First-principles data

Compound; Symmetry; System; Method; Remark; Theoretical Eg [eV]; experimental value
SrCo₂Al₉; P6/mmm, hexagonal; -; rMS-RPBEl; -; 0.00; band gap = 0 eV (a metal, no gap)
Co₄Al₃Si; P4/mmm, tetragonal; -; HSE06; -; 0.00; -
Ga₂BiSbSe₄Te₂; Cm, monoclinic; constrained to the In₂BiSbSe₄Te₂ lattice; GW (G0W0 from r²SCAN); doubtful: the gap is so narrow that the bands may be crossed or inverted; 0.08; -
Sr₂HFCl₂; P4̄m2, tetragonal; -; HSE06; -; 5.59; -
AgBC4N4; P-43m; -3% uniaxial strain along [001]; mTASK; -; 5.10; -
Ge₂C; I4̄m2, tetragonal; -; HISS; doubtful; 0.82; -
SrLa₂SnO₆; R3̄, rhombohedral; ε_[112̄0] = -4.5%, uniaxial; HSE06; -; 5.41; -
Hf₂TaMo₃; Cmm2, orthorhombic; -; HSE06; -; 0.00; -